Computed values

| Crystal | Space group | System | Theory | Remark | Result | measured |
|---|---|---|---|---|---|---|
| MgZn₃S₂Se₂ | P3m1 | -1.5% strain applied along the [0001] axis | DFT (PBE) | - | lattice parameter along the a axis 4.004 Å; lattice constant c 12.92 Å; crystallographic density D_x 4.096 g/cc; mean nearest-neighbor separation 2.418 Å; shortest Se nearest-neighbour distance 2.456 Å; largest Se–ligand distance in the first coordination shell 2.510 Å | - |
| NaMgGa₈ | C2/m | - | DFT (PBEsol) | doubtful | lattice parameter along the a axis 11.93 Å | - |
| MgCdAl4O8 | F-43m | - | DFT (PBEsol) | - | lattice parameter along the a axis 8.261 Å; crystallographic density D_x 4.390 g/cc; mean nearest-neighbor separation 1.944 Å | - |
| Nb2TiVO8 | Cm | +1.5% uniaxial strain along [001] | DFT-LDA | - | lattice parameter along the a axis 12.24 Å; b lattice parameter 3.840 Å; lattice constant c 6.624 Å; crystallographic density D_x 4.625 g/cc; mean nearest-neighbor separation 1.878 Å; shortest Ti nearest-neighbour distance 1.763 Å | - |
| Ge2BiSb3Te8 | Cm | - | DFT (PBEsol) | - | lattice parameter along the a axis 13.39 Å; b lattice parameter 6.021 Å; lattice constant c 12.21 Å; crystallographic density D_x 6.471 g/cc; mean nearest-neighbor separation 2.828 Å; angle β between the conventional lattice vectors a and c 114.8 ° | - |
| Sn4S5Se2Te | Cm | +1.5% biaxial strain in the (001) plane | r2SCAN meta-GGA | - | lattice parameter along the a axis 13.25 Å; b lattice parameter 7.726 Å; lattice constant c 7.580 Å; crystallographic density D_x 4.798 g/cc; mean nearest-neighbor separation 2.642 Å; shortest Sn nearest-neighbour distance 2.580 Å | - |
| TaPbS₂ | P6₃/mmc | - | DFT (PBE) | - | lattice parameter along the a axis 3.372 Å; lattice constant c 18.00 Å; crystallographic density D_x 8.476 g/cc; mean nearest-neighbor separation 2.603 Å; shortest S nearest-neighbour distance 2.486 Å; largest S–ligand distance in the first coordination shell 2.486 Å | a = 3.32 Å (hexagonal) |
| FeTaSe4 | - | sheet, +1.2% uniaxial strain along a shortest lattice vector | DFT (PBE) | - | lattice parameter along the a axis 3.465 Å; b lattice parameter 5.643 Å; mean nearest-neighbor separation 2.457 Å; z_max − z_min of the atomic positions 3.348 Å; shortest Fe nearest-neighbour distance 2.430 Å; largest Fe–ligand distance in the first coordination shell 2.448 Å | - |
| tetragonal lead(II) titanate | P4mm | - | DFT (PBEsol) | - | lattice parameter along the a axis 3.869 Å; lattice constant c 4.201 Å; crystallographic density D_x 8.002 g/cc; mean nearest-neighbor separation 1.996 Å | a = 3.904, c = 4.15 Å (tetragonal perovskite, 298 K), density 7.9 g/cm³ (single crystal) |
| Al₃BN₄ | P-43m | - | DFT (PBEsol) | - | lattice parameter along the a axis 4.196 Å; crystallographic density D_x 3.322 g/cc; mean nearest-neighbor separation 1.735 Å; shortest B nearest-neighbour distance 1.649 Å; largest B–ligand distance in the first coordination shell 1.649 Å | - |
| PdTaNbS₆ | Cm | +0.75% strain applied along the [010] axis | PBE+D3(BJ) | - | lattice parameter along the a axis 11.54 Å; b lattice parameter 3.264 Å; lattice constant c 9.809 Å; crystallographic density D_x 5.670 g/cc; mean nearest-neighbor separation 2.400 Å; shortest Ta nearest-neighbour distance 2.476 Å | - |
| GeSb₂S₄ | I-4m2 | P = 2 GPa | DFT (PBE) | - | lattice parameter along the a axis 5.445 Å; lattice constant c 10.76 Å; crystallographic density D_x 4.628 g/cc; mean nearest-neighbor separation 2.693 Å; shortest S nearest-neighbour distance 2.664 Å; largest S–ligand distance in the first coordination shell 2.723 Å | - |
| MnNiP | P-62m | (0001) plane strained biaxially by -1.6% | DFT (PBE) | - | lattice parameter along the a axis 5.765 Å; lattice constant c 3.514 Å; crystallographic density D_x 7.122 g/cc; mean nearest-neighbor separation 2.234 Å; shortest Mn nearest-neighbour distance 2.307 Å; largest Mn–ligand distance in the first coordination shell 2.680 Å | - |
| KPb₂PCl₂ | P-6m2 | P = 6 GPa | DFT (PBEsol) | - | lattice parameter along the a axis 3.898 Å; lattice constant c 11.26 Å; crystallographic density D_x 6.221 g/cc; mean nearest-neighbor separation 2.867 Å; shortest Cl nearest-neighbour distance 2.920 Å; largest Cl–ligand distance in the first coordination shell 3.066 Å | - |
| YVB₃C | Pbam | - | DFT (PBE) | - | lattice parameter along the a axis 5.830 Å; b lattice parameter 11.06 Å; lattice constant c 3.588 Å | - |
| Si₄C₃Ge | R3m | - | r2SCAN+rVV10 | - | lattice parameter along the a axis 3.032 Å; lattice constant c 40.23 Å; crystallographic density D_x 3.438 g/cc; mean nearest-neighbor separation 1.945 Å | - |
| Co2PF | R-3m | at 6 GPa | DFT (PBEsol) | - | lattice parameter along the a axis 2.638 Å; lattice constant c 19.41 Å; crystallographic density D_x 7.149 g/cc; mean nearest-neighbor separation 2.197 Å; shortest P nearest-neighbour distance 2.171 Å; largest P–ligand distance in the first coordination shell 2.171 Å | - |
| shandite-type Rh₃Pb₂Se₂ | - | - | DFT (PBEsol) | - | lattice parameter along the a axis 5.718 Å; lattice constant c 14.42 Å; crystallographic density D_x 10.75 g/cc; mean nearest-neighbor separation 2.550 Å; shortest Rh nearest-neighbour distance 2.415 Å; largest Rh–ligand distance in the first coordination shell 2.415 Å | a = 5.721 Å (293 K, X-ray diffraction), density 10.63 g/cm³ (experimental density) |
| PbSi₄C₅ | R3m | (0001) plane strained biaxially by -2.4% | DFT (PBE) | - | lattice parameter along the a axis 3.140 Å; lattice constant c 40.24 Å; crystallographic density D_x 5.502 g/cc; mean nearest-neighbor separation 1.906 Å; shortest C nearest-neighbour distance 1.830 Å; largest C–ligand distance in the first coordination shell 1.921 Å | - |
| Fe₂PtPd | Pmmm | - | DFT (PBE) | - | lattice parameter along the a axis 2.721 Å; b lattice parameter 3.760 Å; lattice constant c 5.445 Å; crystallographic density D_x 12.32 g/cc; mean nearest-neighbor separation 2.687 Å | - |
| MnFe₂Pt | Pmm2 | (100) plane strained biaxially by +3% | DFT (PBE) | - | lattice parameter along the a axis 2.943 Å; b lattice parameter 4.285 Å; lattice constant c 8.591 Å; crystallographic density D_x 11.09 g/cc; mean nearest-neighbor separation 2.568 Å; shortest Fe nearest-neighbour distance 2.510 Å | - |
| TaW₂Si₆ | C2/m | - | r2SCAN meta-GGA | - | lattice parameter along the a axis 8.545 Å; b lattice parameter 3.223 Å; lattice constant c 9.710 Å; crystallographic density D_x 9.619 g/cc; mean nearest-neighbor separation 2.623 Å; angle β between the conventional lattice vectors a and c 112.2 ° | - |
| rhombohedral bismuth iron oxide | - | - | DFT (PBEsol) | - | lattice parameter along the a axis 5.544 Å; lattice constant c 13.65 Å; crystallographic density D_x 8.580 g/cc; mean nearest-neighbor separation 2.007 Å; shortest Fe nearest-neighbour distance 1.934 Å; largest Fe–ligand distance in the first coordination shell 2.111 Å | a = 5.579, c = 13.869 Å (298 K, diffraction), density 8.37 g/cm³ |
| WMoS₃Se | P3m1 | - | r2SCAN+D3(BJ) | - | lattice parameter along the a axis 3.200 Å; lattice constant c 12.54 Å; crystallographic density D_x 6.798 g/cc; mean nearest-neighbor separation 2.425 Å; shortest S nearest-neighbour distance 2.399 Å; largest S–ligand distance in the first coordination shell 2.412 Å | - |
| Sc₄InN₅ | C2/m | -1.5% strain applied along the [010] axis | DFT (PBEsol) | - | lattice parameter along the a axis 10.56 Å; b lattice parameter 3.146 Å; lattice constant c 7.812 Å; crystallographic density D_x 5.346 g/cc; mean nearest-neighbor separation 2.204 Å; shortest In nearest-neighbour distance 2.294 Å | - |
| Sc2Hf5ZrN2 | Amm2 | -0.75% biaxial strain in the (100) plane | DFT (PBEsol) | - | lattice parameter along the a axis 9.556 Å; b lattice parameter 3.141 Å; lattice constant c 11.89 Å; crystallographic density D_x 10.25 g/cc; mean nearest-neighbor separation 2.349 Å; shortest Hf nearest-neighbour distance 2.157 Å | - |
| InGaAlN3 | Cc | - | DFT (PBEsol) | - | lattice parameter along the a axis 9.831 Å; b lattice parameter 5.660 Å; lattice constant c 5.274 Å; crystallographic density D_x 5.738 g/cc; mean nearest-neighbor separation 1.944 Å; angle β between the conventional lattice vectors a and c 90.10 ° | - |
| Ti₂HfCN₂ | Imm2 | - | DFT (PBEsol) | - | lattice parameter along the a axis 3.080 Å; b lattice parameter 4.332 Å; lattice constant c 9.252 Å; crystallographic density D_x 8.453 g/cc; mean nearest-neighbor separation 2.135 Å | - |
| Sr₃Ru₂SnO₉ | P4/mmm | - | DFT (PBE) | - | lattice parameter along the a axis 4.019 Å; lattice constant c 12.07 Å; crystallographic density D_x 6.196 g/cc; mean nearest-neighbor separation 2.155 Å | - |
| CoNi₃Si₈ | C2/m | - | DFT-LDA | - | lattice parameter along the a axis 12.50 Å; b lattice parameter 3.773 Å; lattice constant c 6.511 Å; crystallographic density D_x 5.052 g/cc; mean nearest-neighbor separation 2.289 Å; angle β between the conventional lattice vectors a and c 100.2 ° | - |
| PtNiGeSi | Pm | at 7.5 GPa | DFT (PBEsol) | - | lattice parameter along the a axis 5.388 Å; b lattice parameter 3.449 Å; lattice constant c 5.789 Å; crystallographic density D_x 10.95 g/cc; mean nearest-neighbor separation 2.330 Å | - |
| Ta₂WReS₈ | Pmm2 | (010) plane strained biaxially by -1% | PBE+D3(BJ) | - | lattice parameter along the a axis 3.174 Å; b lattice parameter 12.05 Å; lattice constant c 5.504 Å; crystallographic density D_x 7.798 g/cc; mean nearest-neighbor separation 2.407 Å; shortest Ta nearest-neighbour distance 2.432 Å | - |